First-principles data

GGA-PBEsol predicts that a neutral Ge vacancy (site 2 of 3) in ordered Sn₀.₂Si₀.₃Ge₀.₅ (Cm, #8) (cell size N_atoms = 30) has a computed electronic gap between occupied and empty levels of 0.000 eV.
GGA-PBE predicts that the (001) surface of CaZnF4 (I41/a) (8.4 Å film) has a valence band maximum below the vacuum level of 8.29 eV.
r2SCAN meta-GGA gives neutral C in an interstitial position in fcc Ag (cell size N_atoms = 27) (remark: doubtful) a D(E) averaged from about 0.4 eV below to about 0.4 eV above E_F of 0.305 states/eV per atom.
DFT-LDA predicts that the (10-10) surface of HfFeGe (P-62m) (5.6 Å film) (remark: doubtful: it includes the strain energy of another functional's geometry) has a surface energy of 2.91 J/m2.
r2SCAN meta-GGA gives the (110) surface of argutite (GeO₂) (12.5 Å thick) a surface energy of 1.15 J/m2.
HSE06@PBE gives the (11-20) surface of Sr2CaF6 (P-3m1) (5.9 Å film) a valence band maximum below the vacuum level of 8.09 eV.
HSEsol gives ordered GeS₀.₅Te₀.₅ (Pm, #6) a computed width of the largest electronic gap close to E_F of 0.672 eV and a computed electronic gap between occupied and empty levels of 0.672 eV.
SevenNet-l3i5 (machine-learned potential) predicts that CoIr (P4/nmm, #129) has a ΔH_f of 0.00 eV/atom.
When bulk SZn (2H, P63mc) is measured, the band gap is 3.91 eV (2 K, gap at Gamma). GGA-PBE gives the (11-20) wurtzite SZn surface (P6₃mc, #186) (7.7 Å thick) a computed E_g of 2.64 eV.
DFT-LDA predicts that a sheet of 1T-TiSe2 (P-3m1) (1 layer) has a D(E) averaged from about 0.2 eV below to about 0.2 eV above E_F of 0.303 states/eV per atom.
HSE06@PBE predicts that PtS₄Sn (P3m1, #156) (remark: doubtful: the step to a band edge, which was taken from another method's bands, may not hold here) has a computed width of the largest electronic gap close to E_F of 1.385 eV and a computed electronic gap between occupied and empty levels of 1.385 eV.
GGA-PBEsol predicts that KInTe2 (I4/mcm) has a computed E_g of 0.93 eV.
HSE06@PBE gives Ge3SSeTe (P3m1) a computed width of the largest electronic gap close to E_F of 0.486 eV and a computed electronic gap between occupied and empty levels of 0.486 eV.
GGA-PBEsol predicts that Al replacing Ge in a sheet of GeSe (25% Al substitution) has a z_max − z_min of the atomic positions of 2.785 angstrom, an average distance from the dopant site to its 3 nearest neighbors of 2.667 angstrom and a change in the in-plane area per atom of -3.284 %.
r2SCAN meta-GGA predicts that alpha-Bi₂Pd has a D(E) averaged from about 0.2 eV below to about 0.2 eV above E_F of 0.365 states/eV per atom.
Experiment gives CoRh2O4 (Fd-3m) an ordered moment of 3.11 μB (for Co, at 4 K, by neutron diffraction, on a powder). GGA-PBEsol gives CoRh2O4 (Fd-3m) a highest spin magnetic moment among all atomic sites of 2.202 μB.
GGA-PBE predicts that CdZnNbVO7 (P1) has an avg. distance from Nb to its 4 NNs of 1.893 angstrom.
LAK gives the (010) AlInN₃Sc surface (Imm2, #44) (8.9 Å thick) (remark: doubtful: it includes the strain energy of another functional's geometry) a surface energy of 0.86 J/m2.
GGA-PBEsol gives the (100) BGeLiO₄ surface (I-4, #82) (6.8 Å thick) a computed E_g of 2.49 eV.
MACE-MPA-0 (machine-learned potential) predicts that a neutral As vacancy (site 2 of 5) in GaAl4As5 (Cm) (30-atom cell, from the pure elements) has a formation enthalpy of 3.21 eV.
WC gives ordered Ba₀.₂₅Ca₀.₇₅FCl (I4mm, #107) a ΔH_f of -3.35 eV/atom.
PBE+U gives O₄SiTi (Pmn2₁, #31) a hole effective mass (harmonic mean over directions) of 1.722 m0.
r²SCAN+D3(BJ) predicts that the (010) surface of LiAsSe2 (Cc) (10.8 Å film) has a CBM depth below vacuum of 4.38 eV.
GGA-PBEsol predicts that the (100) surface of PtNiGeSi (Pmn21) (10.7 Å film) has a work function Φ of 4.84 eV.
PBE0@PBE predicts that a two-dimensional (2D) nanosheet of STeW (remark: doubtful) has a valence band maximum below the vacuum level of 6.28 eV.
GGA-PBEsol predicts that neutral O in an interstitial position in As₂BIn (P3m1, #156) (cell size N_atoms = 36) has a maximum change in position of a host atom of 0.219 angstrom.
rSCAN predicts that Ag₂GeLi (Fm-3m, #225) has a D(E) averaged from about 0.2 eV below to about 0.2 eV above E_F of 0.242 states/eV per atom and a ⟨v_F⟩ of 10.58 10⁵ m/s.
PBE+D4 predicts that the (10-10) GaInS₃ surface (R32, #155) (7.4 Å thick) (remark: doubtful: it includes the strain energy of another functional's geometry) has a surface energy of 0.32 J/m2.
SCAN gives GeSb2Te4 (C2/m) a D(E) averaged from about 0.4 eV below to about 0.4 eV above E_F of 0.385 states/eV per atom.
GGA-PBEsol predicts that the (010) ordered In₀.₂₅Ga₀.₇₅As surface (Cm, #8) (6.1 Å thick) has a CBM depth below vacuum of 4.47 eV.
revPBE+D3(BJ) predicts that Br replacing Te in wurtzite CdTe (P6₃mc, #186) (1 out of 18) (remark: doubtful: it includes the strain energy of another functional's geometry) has an energy of substitution of 0.23 eV.
DFT-LDA gives the (010) ordered In₀.₂Ga₀.₈As₀.₆Sb₀.₄ surface (Cm, #8) (4.2 Å thick) a CBM depth below vacuum of 3.90 eV.